Simulation summary

Q: What does HSE06 give for ilmenite-type ZnSiO$_{3}$ (R$\bar{3}$, no. 148)?
A: The mean electron effective mass is 0.36 electron masses.

Q: What does r2SCAN give for chalcopyrite AgAlS2 (I-42d)?
A: The shear modulus (Hill average) is 20.51 GPa, the Young's modulus (Hill average) is 56.12 GPa, the energy relative to the Ama2 structure is -112.7 meV/atom, the Poisson's ratio (Hill average) is 0.368 and the longitudinal speed of sound in a polycrystal is 5.018 km/s.

Task: estimate the r2SCAN result for Cd$_{2}$Hg$_{4}$Se$_{3}$Te$_{3}$ (P3m1, no. 156).
Answer: volume 32 Å³ per atom

Task: estimate the HISS result for Ni$_{3}$Ga (I4/mmm, no. 139) (uniaxial strain ε = +0.75% along [110]).
Answer: volume 11 Å³ per atom

Q: What does HSEsol+SOC give for NiCuGaAl (F-43m) (remark: without LO-TO splitting)?
A: The highest zone-center phonon frequency is 291 cm⁻¹.

Q: What does r2SCAN give for CsInAs (C2/m, no. 12) (remark: without LO-TO splitting)?
A: The highest zone-center phonon frequency is 181 cm⁻¹.

Task: estimate the SevenNet-0 (machine-learned potential) result for LiLaTi2O6 (Amm2).
Answer: volume 12 Å³ per atom

Task: estimate the PBEsol result for LiRhSi2 (P4/nmm).
Answer: formation energy -0.5 eV per atom

Task: estimate the PBEsol result for Y2Pd12BiAs (I4/mmm).
Answer: density of states within about 0.4 eV of the Fermi level 0.475 states/eV per atom

Q: What does EAM (force field) give for WMo$_{2}$ (P$\bar{1}$, no. 2)?
A: The volume is 16 Å³ per atom.

Q: What does LDA give for AlNbF$_{8}$ (Amm2, no. 38) (remark: doubtful: it includes the strain energy of another functional's geometry)?
A: The formation energy is -3.3 eV per atom.

Task: estimate the HISS result for Mn$_{3}$Sn (P6$_{3}$/mmc, no. 194) (shear strain of +3.6% between the [0001] and [1$\bar{1}$00] directions).
Answer: computed band gap 0.0 eV

Q: What does SCAN give for AlMoN$_{2}$ (P$\bar{3}$m1, no. 164) (remark: doubtful: it includes the strain energy of another functional's geometry)?
A: The formation energy is -0.9 eV per atom.

Q: What does r2SCAN give for ScTi$_{3}$Bi$_{2}$P$_{2}$ (P3m1, no. 156)?
A: The reflectance at 589 nm is 46.62 %, the refractive index at 589 nm is 3.558, the extinction coefficient at 589 nm is 2.426, the refractive index at 193 nm is 1.449 and the extinction coefficient at 193 nm is 2.130.

Q: What does HSE06 give for Ni$_{2}$CrTaO$_{6}$ (R3, no. 146) (remark: doubtful)?
A: The hole mass (harmonic mean over directions) is 4.042 m_e.

Task: estimate the HSEsol result for In2Pb3S3Te3 (R3m).
Answer: density of states within about 0.4 eV of the Fermi level 0.214 states/eV per atom

Task: estimate the PBEsol result for Cd$_{4}$GeSiO$_{8}$ (P2/m, no. 10) (constrained to the Cd$_{4}$SnSiO$_{8}$ lattice).
Answer: computed smallest direct gap 0.496 eV

Q: What does r2SCAN give for BaCuCrAs2 (I-4m2) (spins 120° spiral) (remark: doubtful)?
A: The energy relative to the parallel start is 311.6 meV per Cr atom.

Task: estimate the mBJ result for Sr$_{3}$Sc$_{2}$O$_{6}$ (I4/mmm, no. 139).
Answer: mean electron effective mass 1.94 electron masses

Task: estimate the HSE12s result for Pt$_{3}$Ag$_{2}$Cu$_{2}$ (C2/m, no. 12) (constrained to the Co$_{3}$Ag$_{2}$Cu$_{2}$ lattice) (remark: doubtful: it relaxed to a cell whose proportions differ from the given one's by over 8%).
Answer: density of states within about 0.2 eV of the Fermi level 0.409 states/eV per atom

Q: What does r2SCAN+SOC give for LaZnSb (P6$_{3}$/mmc, no. 194)?
A: The computed band gap is 0.0 eV.

Q: What does HISS give for TaRu$_{5}$Si$_{4}$ (P4/mmm, no. 123)?
A: The density of states within about 0.2 eV of the Fermi level is 0.270 states/eV per atom.

Q: What does HSEsol give for HfMn2Zn3 (P4/mmm) (remark: not the ground state)?
A: The net magnetic moment is 1.4 μB per atom.

Q: What does LDA give for Ba$_{2}$PtCuAl$_{4}$ (Amm2, no. 38)?
A: The density of states within about 0.2 eV of the Fermi level is 0.527 states/eV per atom.

Task: estimate the PBEsol+DMFT result for Sn$_{2}$TiSe$_{5}$S (Cm, no. 8).
Answer: largest lasting moment of a d shell in the paramagnet 0.000 μB and largest instantaneous moment of a d shell 1.422 μB

Q: What does r2SCAN give for FePtNi4 (Cmmm) (+1.5% biaxial strain in the (100) plane)?
A: The density of states within about 0.2 eV of the Fermi level is 0.752 states/eV per atom, the spin polarisation near the Fermi level is -58.82 %, the largest spin moment on one atom is 3.259 μB, the energy relative to the unstrained cell is 3.890 meV/atom and the mean in-plane stress, positive in tension is 3.542 GPa.

Task: estimate the r2SCAN result for InBPSb (P3m1) (-3.6% uniaxial strain along [1-100], other dimensions held).
Answer: mean distance to the nearest neighbour 2.181 Å, shortest distance from Sb to its first shell of neighbours 2.318 Å and longest distance from Sb to its first shell of neighbours 2.353 Å

Task: estimate the r2SCAN-L result for SiO$_{2}$ (I4$_{1}$/amd, no. 141).
Answer: energy relative to the Pa-3 structure -305.5 meV/atom

Q: What does PBEsol+DMFT give for Sr$_{2}$VO$_{4}$ (I4/mmm, no. 139) (constrained to the Sr$_{2}$SiO$_{4}$ lattice)?
A: The largest lasting moment of a d shell in the paramagnet is 0.613 μB, the largest instantaneous moment of a d shell is 1.568 μB and the mass enhancement of the quasiparticles is 1.982.

Q: What does r2SCAN+D3(BJ) give for C$_{10}$H$_{6}$O$_{6}$ (C2/c, no. 15) (under an applied pressure of 6 GPa)?
A: The volume is 8 Å³ per atom.
Experiment gives C10H6O6 (C2/c) at ambient pressure a volume of 10.47 Å³/atom (296 K, diffraction).

Q: What does GFN1-xTB (tight binding) give for CaGa$_{4}$O$_{7}$ (C2/c, no. 15) (uniaxial strain ε = +1.6% along [100])?
A: The energy relative to the unstrained cell is 1.191 meV/atom and the uniaxial stress, positive in tension is 1.793 GPa.

Q: What does r2SCAN give for URhGa$_{5}$ (P4/mmm, no. 123) (uniaxial strain ε = +1.6% along [100])?
A: The volume is 18 Å³ per atom.